HSE06 run on nickel monoxide (R-3m, No. 166), uniaxial [1-100] strain of -3% (remark: doubtful: the k-points may have missed a band edge, or a crossing of bands) finished: calculated Eg = 4.6 eV; vs experimental value: unstrained NiO (R-3m): band gap = 4.0 eV (powder, O K-edge x-ray emission and absorption)
rMS-RPBEl run on CuAgZnSiSTe₃ (P1, No. 1) finished: calculated Eg = 0.4 eV
HSE06 run on K₂PtS₂ (Cmc2₁, No. 36) finished: calculated Eg = 2.4 eV
HSE06+D3 run on Au₂N₂C₂SO (Pm, No. 6) finished: calculated Eg = 3.0 eV
HISS run on RuPdAlGa (Pmmm, No. 47) finished: calculated Eg = 0.0 eV
r2SCAN+SOC run on TlInCd₂F₄Cl₂ (I4mm, No. 107), P = 4 GPa finished: calculated Eg = 1.9 eV
HSE06 run on Ti₃In (Pm-3n, No. 223) finished: calculated Eg = 0.0 eV
WC run on BaIn₂ (Imma, No. 74) finished: calculated Eg = 0.0 eV
HISS+SOC run on ordered In₀.₆Ga₀.₄As₀.₂Sb₀.₈ (R3m, No. 160), -2.25% strain along [0001], no Poisson relaxation finished: calculated Eg = 0.3 eV
HSE06 run on Y₃HfAl₈ (P3m1, No. 156), keeping the Sc₃HfAl₈ lattice finished: calculated Eg = 0.0 eV
r2SCAN run on Rb₂SeCl₆ (Fm-3m, No. 225) finished: calculated Eg = 2.7 eV
PBEsol+DMFT run on Fe8SbAs2P (Imm2) finished: calculated Eg = 0.0 eV
HSE06 run on MnAu₅ (Cmmm, No. 65), keeping the MnPd₅ lattice finished: calculated Eg = 0.0 eV
PBEsol+D3 run on In₃BN₂P₂ (P-4m2, No. 115), (001) biaxial strain, ε = -0.75% finished: calculated Eg = 0.0 eV
PBEsol run on tausonite (strontium titanium oxide), shear strain of +1.12% between the [110] and [001] directions finished: calculated Eg = 1.8 eV; vs experimental value: unstrained SrTiO3 (cubic perovskite, Pm-3m): band gap = 3.2 eV
HISS run on In₃BAl₂Sb₆ (Pmm2, No. 25) finished: calculated Eg = 0.7 eV